Calculated properties

crystal  symmetry  method  cell volume per atom [Å^3/atom]  experimental value
BaZn(CO3)2  R-3c  r2SCAN  12  -
La2CI2  P-3m1, trigonal  r2SCAN+D4  32  -
YHBr  R-3m, rhombohedral  PBE  23  -
lithium sulfocyanate  Pmn21, orthorhombic  r2SCAN  15  -
magnesium dithiocyanate  Pm, monoclinic  r2SCAN  17  -
CaMg4Sn2Ge  P4/mmm  r2SCAN  25  -
CsLiSO3·2H2O  Cm, monoclinic  r2SCAN  13  volume 12.84 Å³/atom (diffraction)
Li2ZnGe3  Pna21, orthorhombic  r2SCAN  17  -
Lu4Ni2C4N  Pmm2, orthorhombic  r2SCAN+rVV10  13  -
Mg6AuGa2  P-6  r2SCAN  19  -
Cs2MgHgBr6  Fm-3m, cubic  r2SCAN  33  -
Na2LiGa3Te6  Fdd2, orthorhombic  r2SCAN+rVV10  32  -